formula, symmetry, system, lab value, method, "lattice thermal conductivity along the c axis at room temperature (BTE, r2SCAN) [W/mK]"
ordered Hg₀.₅Zn₀.₅O, R3̄m, temperature: 300, -, DFT-r2SCAN, 11.09
LaAsTe, Pnma, temperature: 300, -, DFT-r2SCAN, 2.82
Y₃Cu₃Sb₄, I4̄3d, temperature: 300, "thermal conductivity = 3.8 W/(m K) (300 K, less the electrons' part)", r2SCAN+rVV10, 2.82
ordered Hg₀.₅Cd₀.₅Te, P4̄m2, temperature: 300, -, r2SCAN+rVV10, 0.79
Ho2MgTe4, Fd-3m, temperature: 300, -, DFT-r2SCAN, 3.30
ZnHfF₆, Fm3̄m, temperature: 300, -, DFT-r2SCAN, 3.75
FeSi₄P₄, P1, temperature: 300, -, DFT-r2SCAN, 45.58